DFT results

RPA@r²SCAN run on half-Heusler ScPdBi (F-43m) finished: heat of formation = -0.91 eV atom⁻¹
PBEsol+DMFT run on TaMoCN (Imm2) finished: largest persistent d-electron local moment in the paramagnet = 0.000 μ_B, largest unscreened (instantaneous) d-shell local moment = 1.695 μ_B, QP mass enhancement = 1.065
MACE-MPA-0 (machine-learned potential) run on platinum pernitride (Pa-3), uniaxially strained by +1.5% along [001] finished: mean atomic volume = 9.9 Å³ per atom
HSE run on rhombohedral aluminium carbide, biaxial ε∥ = -1%, (10-10) plane finished: calculated direct band gap = 2.865 eV
HSE run on Be2Zn3S2Te3 (R3m) finished: mean atomic volume = 22.8 Å³ per atom
GGA-PBEsol run on MnFe3 (P6_3/mmc) (remark: doubtful; without LO-TO splitting) finished: top zone-centre optical mode = 316 cm⁻¹
GGA-PBEsol run on CaScNi2As2 (P-3m1) finished: in-plane ρ0 × λ (⊥ c) = 13.33 10⁻¹⁶ Ω m², c-axis resistivity–mean free path product = 33.83 10⁻¹⁶ Ω m², Poisson's ratio (Voigt–Reuss–Hill average) = 0.307, longitudinal wave speed cL in a polycrystal = 5.185 km/s, polycrystalline shear wave velocity = 2.737 km/s, Debye temperature from elastic constants = 353.7 K
r²SCAN run on MgS (P42/mnm) finished: mean atomic volume = 23.5 Å³ per atom; vs experimental value: MgS (Fm-3m): volume 17.61 Å³/atom (diffraction)
MACE-MPA-0 (machine-learned potential) run on Pb2C (I-4m2) (remark: doubtful: the cell is unstable against strain in DFT) finished: bulk modulus = 36 GPa
PET-MAD-S 1.6 (machine-learned potential) run on cobalt diboride (P6_3/mmc) finished: mean atomic volume = 7.6 Å³ per atom
HSE06+BSE run on Sr2MgSe3 (Immm) finished: optical reflectivity at a wavelength of 589 nm = 20.58 %, refractive index n (λ = 589 nm) = 2.661
GGA-PBEsol run on ordered Hf0.5Zr0.5Si2C3 (Cm) finished: electron band mass = 0.31 m_e
HSE run on VFe4AlSi2 (R-3m), biaxial ε∥ = -1.5%, (10-10) plane finished: calculated direct band gap = 1.685 eV, strain-induced change in total energy = 9.288 meV atom⁻¹, average in-plane normal stress (+ tensile, − compressive) = -9.636 GPa
r²SCAN run on KNO3 (R32) finished: mean atomic volume = 17.2 Å³ per atom; vs experimental value: KNO3 (R3m): volume 15.92 Å³/atom (diffraction)
PET-MAD-S 1.6 (machine-learned potential) run on CdZn5S4Te2 (P3m1) finished: heat of formation = -0.77 eV atom⁻¹
HSE run on ordered Ge0.75Si0.25 (R3m), biaxial ε∥ = +1%, (0001) plane finished: mean atomic volume = 22.5 Å³ per atom